Simulation summary

- ZrTiPb₂O₆ [No. 123]: SevenNet-l3i5 (machine-learned potential) volume 13.7 Å³ per atom
- Hg6S5Se [P-4m2], on the lattice of Cd6S5Se: Stillinger-Weber (force field) shear modulus (Hill average) 23.19 GPa, Young's modulus (Hill average) 62.46 GPa, elastic constant C11 101.8 GPa, elastic constant C12 45.53 GPa, elastic constant C13 56.21 GPa, elastic constant C33 90.85 GPa
- Ir₃LaGeSi [No. 194]: RPBE (remark: doubtful: it includes the strain energy of another functional's geometry) energy relative to the P-6m2 order 7.411 meV/atom
- WCoPtNi [Pmmm], +0.8% biaxial strain in the (001) plane: DFT-PBEsol volume 12.8 Å³ per atom
- cubic perovskite CaHfO3 [Pm-3m]: DFT-PBEsol (remark: doubtful) energy of formation -3.35 eV per atom [experiment: CaHfO3 (Pnma): formation enthalpy = -3.755 eV/atom (298 K)]
- Co2PBr [P-6m2], -1.5% biaxial strain in the (0001) plane, other dimensions held: DFT-r2SCAN mean Fermi velocity 2.201 10⁵ m/s, energy relative to the unstrained cell 6.514 meV/atom, mean in-plane stress, positive in tension -4.851 GPa
- gamma-Ca₃P₂O₈: PBE0@PBE calculated smallest direct gap 8.379 eV
- ordered Si₀.₅Ge₀.₅ [No. 164], -4.5% strain along [0001], no Poisson relaxation: GFN1-xTB (tight binding) (remark: without LO-TO splitting) top optical phonon 443 cm⁻¹ [experiment: Si0.5Ge0.5 (diamond-type random alloy, Fd-3m): highest zone-centre phonon = 490 cm⁻¹ (film, 300 K, Raman scattering)]
- ordered W₀.₅Mo₀.₅Co₃ [No. 187], (0001) in-plane biaxial strain of +0.5%: DFT-PBEsol net moment 0.19 μB per atom
- WMoS2Se2 [P-6m2]: optB86b-vdW energy of formation -0.79 eV per atom
- Au5Cu3Sn8 [P2/m], +2% uniaxial strain along [001]: DFT-PBEsol calculated band gap 0.00 eV
- Ge₂As₂Te₅ [No. 164], P3̄m1 ordering, 43% unlike pairs: PET-OMat-S (machine-learned potential) (remark: doubtful: it includes the strain energy of another functional's geometry) energy of formation -0.04 eV per atom